Ba2TiSnO6 in P4/mmm, +2% uniaxial strain along [001]; PET-MAD-S 1.6 (machine-learned potential); volume 13.6 A^3/atom
RbNaHI in P4mm, +1% uniaxial strain parallel to [001]; PBE+D3(BJ); volume 33.0 A^3/atom
Hf2Ti3C5 (hafnium titanium carbide) in R-3m, ε_biax = -0.5% in the (0001) plane; PBE; volume 11.1 A^3/atom
KNbO3 (potassium niobium oxide) in Pm-3m, ε_biax = -2% in the (001) plane; PBEsol; volume 12.3 A^3/atom; vs experiment: unstrained KNbO3 (P4mm): volume = 12.98 Å³/atom (diffraction)
TiPtIr2Si4 (titanium platinum iridium silicide) in Pm, +1.5% uniaxial strain parallel to [001]; PBEsol; volume 14.8 A^3/atom
TaNb2VO10 (tantalum niobium vanadium oxide) in P-4, ε_biax = -1.2% in the (001) plane; PBEsol; volume 13.3 A^3/atom
CsZnVO4 (cesium zinc vanadium oxide) in Pna2_1; PBE+U; volume 19.4 A^3/atom
Ag6AlPb intermetallic in Pmm2; MACE-MPA-0 (machine-learned potential); volume 19.0 A^3/atom
SnGeSeTe in R3m, +3% uniaxial strain parallel to [0001]; LDA; volume 26.4 A^3/atom
C15 CaIr2 in Fd-3m; MACE-MPA-0 (machine-learned potential); volume 18.2 A^3/atom
ScGa2AlN4 (scandium gallium aluminum nitride) in Pm, +1% uniaxial strain parallel to [010]; PBE; volume 12.2 A^3/atom
delta′-NbN, P63/mmc before relaxation; PBEsol; volume 10.4 A^3/atom; vs experiment: volume = 10.55 Å³/atom (diffraction)